Simulation summary

[HSE06] Ga₅CuRu₄ (P4/mmm) (remark: doubtful: it includes the strain energy of another functional's geometry): E_form = -0.41 eV/atom
[GLLB-SC] HfSn2S6 (C2/m): theoretical electronic band gap = 1.71 eV
[r²SCAN] ZrGeSiN₄ (Imma): cell volume per atom = 10.7 Å³ per atom
[rev-vdW-DF2] dehydroxylated pyrophyllite (Al2Si4O11) (P-1): cell volume per atom = 13.1 Å³ per atom [measured: volume 13.02 Å³/atom (diffraction)]
[PBEsol] IrFe₅ (Cmmm), P = 5 GPa: magnetic moment = 2.10 Bohr magnetons per atom
[TPSS] CaMgPH (R-3m), -1% biaxial strain in the (0001) plane: theoretical minimum vertical band gap = 2.330 eV
[WC] scheelite-type calcium molybdenum oxide (I4₁/a), strained +4.5% in shear between [110] and [001]: energy relative to the unstrained structure = 2.830 meV atom⁻¹, shear stress component = 1.581 GPa
[LAK] GaInO₃ (Cmc2₁), +2% (010) biaxial strain: effective mass of electrons = 0.25 mₑ